First-principles data

Calculations on B2 NiAl in Pm-3m with PET-OMAD-S (machine-learned potential) yield a modulus of rigidity (Hill average) of 61.54 GPa, a VRH Young's modulus of 163.1 GPa, an elastic stiffness constant C$_{11}$ of 187.7 GPa, an elastic stiffness constant C$_{12}$ of 139.6 GPa, an elastic stiffness constant C$_{44}$ of 113.2 GPa and a Γ-point frequency of the computational cell's topmost phonon branch of 349.7 1/cm. When it is measured, the shear modulus is 76 GPa, the Young's modulus is 206 GPa (B2), the C11 is 199 GPa, the C12 is 135.4 GPa (single crystal) and the C44 is 116.8 GPa (single crystal).

Calculations on Cu$_{3}$VSe$_{4}$ in P$\bar{4}$3m with PBE yield an average volume per atom of 23 Å^3/atom.

Calculations on B$_{2}$NP in P3m1 (strained +1.8% in shear between [11$\bar{2}$0] and [1$\bar{1}$00]) with RPBE yield a strain energy per atom of 1.507 meV atom⁻¹ and a shear stress component of 2.975 GPa.

Calculations on CaMg$_{2}$Sb$_{2}$ in P$\bar{3}$m1 (at p = 1 GPa) with PBEsol yield an average volume per atom of 27 Å^3/atom. When CaMg2Sb2 (P-3m1) at ambient pressure is measured, the volume is 28.51 Å³/atom (diffraction).

Calculations on TiCuAl2 in P4/mmm with PET-MAD-S 1.6 (machine-learned potential) yield a modulus of rigidity (Hill average) of 68.99 GPa, a VRH Young's modulus of 173.3 GPa, an elastic stiffness constant C$_{11}$ of 196.4 GPa, an elastic stiffness constant C$_{12}$ of 54.28 GPa, an elastic stiffness constant C$_{13}$ of 100.4 GPa and an elastic stiffness constant C$_{33}$ of 162.6 GPa.

Calculations on Mg$_{8}$SiGe$_{3}$ in Pm$\bar{3}$m with r2SCAN yield a formation enthalpy of -0.3 eV atom⁻¹.

Calculations on diamond cubic Si in Fd-3m with PBEsol yield a bulk modulus B$_{0}$ of 94 GPa. Experimentally, it has a bulk modulus of 97.9 GPa (298 K, adiabatic, Voigt-Reuss-Hill average).

With HSE06@PBE, we obtain for AlBN$_{2}$ in R3m a theoretical band-gap energy of 4.5 eV.